Simulation summary

compound & symmetry & system & theory & result & expt. \\
\hline
tetragonal RuSn2 & I4/mcm, no. 140 & biaxially strained by -0.8% in the (100) plane & GGA-PBEsol & atomic volume 19.0 Å³ per atom & unstrained RuSn2 (I4/mcm): volume = 19.37 Å³/atom (diffraction) \\
rhombohedral ZrSiC2 & R3m, no. 160 & - & DFT-LDA & atomic volume 12.8 Å³ per atom & - \\
tetragonal Pb3SnS4 & P4/mmm, no. 123 & - & vdW-DF & lowest ω_opt(Γ) (< 0 if imaginary) -75.65 cm^-1 & - \\
cubic Ni7Ag & Fm-3m, no. 225 & constrained to the Pd7Ag lattice & GGA-PBEsol & spin polarization near the Fermi level -83.58 %; largest single-site spin moment (m_max) 0.770 μ_B & - \\
CsK2BiF6 & R3 & on the lattice of CsRb2BiF6 & HSE06 hybrid DFT & theoretical band gap 6.17 eV & - \\
tetragonal Cs4OI2 & I4/mmm, no. 139 & - & r²SCAN0 & theoretical band gap 2.92 eV & - \\
monoclinic LiAuO2 & C2/m, no. 12 & - & PBEsol+D3(BJ) & average electron effective mass 0.57 mₑ & - \\
beta-cristobalite SiO2 & I-42d, no. 122 & ε_[110] = +2%, uniaxial & r2SCAN meta-GGA & lowest ω_opt(Γ) (< 0 if imaginary) 123.4 cm^-1; Tr(κ_L)/3 at 300 K 9.295 W/(m·K); lattice thermal conductivity κ_⊥ (normal to c) at 300 K 9.570 W/(m·K); κ_L along the c axis at 300 K 8.744 W/(m·K); Tr(κ_L)/3 at 300 K with zero isotopic mass variance 9.310 W/(m·K) & unstrained SiO2 (amorphous, fused quartz glass): thermal conductivity = 1.4 W/(m K); unstrained SiO2 (quartz, P3121): thermal conductivity = 6.69 W/(m K) (single crystal, in the basal plane, approximate value); unstrained SiO2 (α-quartz, P3121): thermal conductivity = 12.1 W/(m K) (single crystal, along c) \\
monoclinic Pb5Se7 & C2/m, no. 12 & - & GGA-PBEsol & bulk modulus B_0 38 GPa & - \\
NaSrP & P-62m & - & PET-OMAD-S (machine-learned potential) & C44 31.67 GPa; Hill-averaged Poisson ratio 0.202; polycrystalline longitudinal elastic wave velocity v_l 4.896 km s⁻¹; polycrystalline transverse sound velocity 2.992 km s⁻¹; Θ_D (elastic) 337.6 K & - \\
tetragonal RbNaCdS2 & I-4m2, no. 119 & - & TPSS & atomic volume 27.7 Å³ per atom & - \\
Mg3Cu2In & P4/mmm & +0.75% biaxial strain in the (001) plane & r2SCAN meta-GGA & lowest ω_opt(Γ) (< 0 if imaginary) 60.55 cm^-1 & - \\
tetragonal BaGaAlSe4 & P4/nbm, no. 125 & biaxially strained by +0.75% in the (001) plane & rVV10 & atomic volume 29.9 Å³ per atom & - \\
trigonal La2SeSHF & P3m1, no. 156 & 1:1 superlattice & SCAN & atomic volume 19.6 Å³ per atom & - \\
orthorhombic ordered SnS1.5Se0.5 & Ima2, no. 46 & biaxially strained by -3% in the (001) plane & PET-MAD-S 1.6 (machine-learned potential) & Tr(κ_L)/3 at 300 K 5.747 W/(m·K); Tr(κ_L)/3 at 300 K with zero isotopic mass variance 5.865 W/(m·K) & - \\
cubic SrAu4Ag & F-43m, no. 216 & - & GGA-PBEsol & bulk modulus B_0 109 GPa & - \\